DFT results

When the strontium zinc germanide Sr2Zn3Ge [Pmm2] is calculated with MS-B86bl, the electronic density of states near the Fermi level (within about 0.2 eV) is 0.530 states/eV per atom.

When intermetallic BaPt4Mg [F-43m] is calculated with HSE06, the atomic volume is 19.3 Å3/atom.

When ScAl2N3 [P-6m2] (+0.75% uniaxial strain along [1-100]) is calculated with PBEsol (remark: without LO-TO splitting), the maximum zone-center phonon frequency (no LO-TO splitting) is 772 cm^-1.

When the magnesium copper oxide MgCuO2 [P4/mmm] is calculated with MACE-MPA-0 (machine-learned potential), the atomic volume is 10.5 Å3/atom.

When GeS [Cmcm] is calculated with HISS+SOC, the calculated lowest direct band-gap energy E_dir is 0.996 eV. As measured, GeS (Pnma) has a smallest direct gap of 1.6 eV (single crystal, room-temperature absorption).

When CaHgAsCl [R-3m] is calculated with r2SCAN+D4 (remark: doubtful: the gap is so narrow that the bands may be inverted), the mh* (harmonic average over directions) is 0.220 mₑ.

We ran PBEsol on the lutetium palladium silicide LuPdSi [P6_3/mmc] (remark: doubtful) and found that its electronic density of states near the Fermi level (within about 0.2 eV) is 0.561 states/eV per atom.

We ran PBEsol on ZnAlBO4 [I-4] (-1.6% biaxial strain in the (001) plane) and found that its calculated bandgap is 4.08 eV.

When AgCuHgGeSe4 [I-4] (+1% biaxial strain in the (100) plane) is calculated with r²SCAN, the strain-induced change in total energy is 0.788 meV per atom and the average of the two in-plane principal stresses (tension taken as positive) is 0.518 GPa.

We ran r²SCAN on the thallium lanthanum fluoride TlLaF4 [P4/mmm] and found that its lowest q = 0 optical phonon frequency ν_opt (minus sign if imaginary) is 56.69 cm^-1, its mean κ_lat (T = 300 K) is 2.035 W/m·K, its lattice thermal conductivity perpendicular to the c axis at room temperature is 2.365 W/m·K, its lattice thermal conductivity κL along c at room temperature is 1.375 W/m·K and its lattice thermal conductivity (κxx + κyy + κzz)/3 at room temperature with one isotope per element is 2.036 W/m·K.

When the lead tin oxide PbSnO3 [R-3] is calculated with PBEsol, the heat of formation is -1.49 eV atom⁻¹.

When intermetallic HfTi2Os3Al6 [Imm2] is calculated with PBEsol+DMFT, the highest long-lived on-site d-electron moment in the paramagnetic (PM) phase is 0.054 Bohr magnetons and the largest instantaneous d-shell magnetic moment is 1.597 Bohr magnetons.

When the aluminum lutetium oxide AlLuO3 [P-6m2] is calculated with PBEsol, the lowest q = 0 optical phonon frequency ν_opt (minus sign if imaginary) is 138.4 cm^-1, the mean clamped-ion dielectric constant is 3.375, the zero-frequency electronic refractive index (directional average) is 1.837 and the optical anisotropy Δn (ne − no) is 0.225. Experimentally, AlLuO3 (Pnma) has a refractive index of 1.94 (single crystal, at 365 nm, Ce-activated).

When BiGaF6 [R-3] is calculated with DD-r2SCANH+SOC, the calculated bandgap is 8.00 eV.

We ran PET-OMat-S (machine-learned potential) on intermetallic CaYRh2 [P4/mmm] and found that its heat of formation is -0.60 eV atom⁻¹.

We ran r2SCAN+SOC on intermetallic BaPdSn3 [Fmm2] and found that its atomic volume is 27.3 Å3/atom.

When Ca2O2Cl3 [C2/m] (-1% uniaxial strain along [100]) is calculated with PBEsol, the atomic volume is 21.5 Å3/atom.

When Pb5S2Se3 [I4/mmm] is calculated with AM05, the heat of formation is -0.52 eV atom⁻¹.

We ran PBEsol on Ba2Ti3MnAs4O2 [Fmmm] and found that its electronic density of states near the Fermi level (within about 0.4 eV) is 0.530 states/eV per atom, its spin polarisation near the Fermi level is -7.63 %, its arithmetic mean of the Voigt and Reuss shear moduli is 41.78 GPa, its modulus of elasticity (Hill average) is 106.3 GPa, its ω_max(Γ) of the simulation cell is 563.9 cm^-1 and its maximum local spin moment is 2.794 Bohr magnetons.

We ran r²SCAN on the tantalum tungsten niobium phosphide TaWNb2P4 [Fmm2] and found that its EPC constant λ is 0.205 and its electron mean free path at room temperature is 11.71 nm.

We ran PBEsol on the copper tin antimonide Cu2SnSb [R-3m] (remark: without LO-TO splitting) and found that its maximum zone-center phonon frequency (no LO-TO splitting) is 164 cm^-1.

We ran rVV10 on the magnesium carbide MgC2 [P4_2/mnm] and found that its atomic volume is 12.9 Å3/atom.

When intermetallic NbCuNi6 [Cmmm] (-3% biaxial strain in the (001) plane) is calculated with r2SCAN+SOC, the atomic volume is 11.1 Å3/atom.

When MgZnHfTiN4 [P2/m] is calculated with MACE-MPA-0+D3(BJ) (machine-learned potential), the atomic volume is 10.3 Å3/atom.